Computed values

MVS gives LaFe4Al8 (space group I4/mmm) (at 5 GPa) a total magnetic moment per atom of 0.65 Bohr magnetons per atom.
HSE12s predicts that SmLa2O4Cl (space group P4/mmm) has a total magnetic moment per atom of 0.62 Bohr magnetons per atom.
DFT-PBEsol gives MnFe2Sn (space group P4/mmm) a total magnetic moment per atom of 0.28 Bohr magnetons per atom. Measurements on MnFe2Sn (P63/mmc) find a saturation moment per atom of 1.468 μB (polycrystal, 10 K).
DFT-PBEsol gives Zr2Mo2CrC5 (space group R3m) ([0001] axis strained uniaxially by +1%) a total magnetic moment per atom of 0.18 Bohr magnetons per atom.
PBEsol+SOC predicts that VFeCoGa (space group F-43m) has a total magnetic moment per atom of 0.24 Bohr magnetons per atom.
MS2 gives B19 TiAu (space group Pmma) ([010] axis strained uniaxially by +1.5%) a total magnetic moment per atom of 0.56 Bohr magnetons per atom.
DFT-PBEsol gives BaCrSe3 (space group Pm-3m) (constrained to the BaMoSe3 lattice) a total magnetic moment per atom of 0.52 Bohr magnetons per atom.
DFT-PBEsol gives ZrVO4 (space group P2/c) (spins ferromagnetic) a total magnetic moment per atom of 0.17 Bohr magnetons per atom.
DFT (LDA) gives TaCoPt2Al4 (space group P4/mmm) (constrained to the TaCoNi2Al4 lattice) a total magnetic moment per atom of 0.00 Bohr magnetons per atom.
DFT-PBEsol gives Ti2WPt3 (space group P3m1) (at 6 GPa) a total magnetic moment per atom of 0.08 Bohr magnetons per atom.
DFT-PBEsol predicts that SrLuFe2O5 (space group P4/mmm) has a total magnetic moment per atom of 0.72 Bohr magnetons per atom.
vdW-DF2 gives MnFe2Pt2Pd5 (space group P4mm) (on the lattice of MnFe2Pt2Ni5) a total magnetic moment per atom of 1.02 Bohr magnetons per atom.
DFT-HSE06 predicts that RuCu5Al4 (space group P3m1) has a total magnetic moment per atom of 0.13 Bohr magnetons per atom.
DFT-PBEsol predicts that CaOsF6 (space group R-3m) has a total magnetic moment per atom of 0.25 Bohr magnetons per atom.
DFT (LDA) gives Ag2MnSiSSe3 (space group Cm) a total magnetic moment per atom of 0.62 Bohr magnetons per atom.
DFT (LDA) gives RhCuF6 (space group C2/m) (C2/m configuration, 100% heteroatomic pairs) a total magnetic moment per atom of 0.25 Bohr magnetons per atom.
DFT-PBEsol gives WCrPd6 (space group Pmm2) (constrained to the WCrNi6 lattice) a total magnetic moment per atom of 0.00 Bohr magnetons per atom.
DFT-HSE06 predicts that RbPrSe2 (space group R-3m) (+2.4% equibiaxial strain in (10-10)) has a total magnetic moment per atom of 0.50 Bohr magnetons per atom.
DFT-r2SCAN gives NaFeS2 (space group I-42d) a total magnetic moment per atom of 0.00 Bohr magnetons per atom.
DFT-HSE06 gives V3SnO8 (space group P2) (+2.25% biaxial strain in (100), no Poisson relaxation) a total magnetic moment per atom of 0.25 Bohr magnetons per atom.
DFT-r2SCAN gives VMo2TaS8 (space group P3m1) a total magnetic moment per atom of 0.13 Bohr magnetons per atom.
DFT-r2SCAN gives CrPd4Au3 (space group I4/mmm) (spins antiparallel between neighbouring (101) planes) a total magnetic moment per atom of 0.00 Bohr magnetons per atom.
DFT-r2SCAN gives CrSiO3 (space group Pmma) (constrained to the ZnSiO3 lattice) a total magnetic moment per atom of 0.80 Bohr magnetons per atom.
DFT-r2SCAN predicts that Mo6MnFeAl4C4 (space group Cm) ([010] axis strained uniaxially by +2.4%) has a total magnetic moment per atom of 0.18 Bohr magnetons per atom.
DFT-PBEsol predicts that Fe6Co2MnNi (space group I4mm) (I4mm configuration, 71% heteroatomic pairs) has a total magnetic moment per atom of 1.98 Bohr magnetons per atom.
rVV10 predicts that V3HfCN3 (space group P4/mmm) (constrained to the Ti3HfCN3 lattice) (remark: doubtful) has a total magnetic moment per atom of 0.01 Bohr magnetons per atom.
LDA (VWN) predicts that V4CrFe3 (space group P4/mmm) has a total magnetic moment per atom of 0.13 Bohr magnetons per atom.
DFT-HSE06 gives La2Fe17 (space group R-3m) a total magnetic moment per atom of 2.36 Bohr magnetons per atom.
DFT-HSE06 gives plutonium dodecaboride (space group Fm-3m) (uniaxial strain ∥ [001]: +3%, transverse dimensions constant) a total magnetic moment per atom of 0.36 Bohr magnetons per atom.
SCAN gives W2RuCo3 (space group R-3m) (constrained to the Nb2RuCo3 lattice) a total magnetic moment per atom of 0.88 Bohr magnetons per atom.
DFT (LDA) gives Mn2CoPt (space group P4/mmm) a total magnetic moment per atom of 2.14 Bohr magnetons per atom.
DFT-PBEsol predicts that NdPd2Sn2 (space group I4/mmm) (constrained to the NdPd2Ge2 lattice) has a total magnetic moment per atom of 0.69 Bohr magnetons per atom.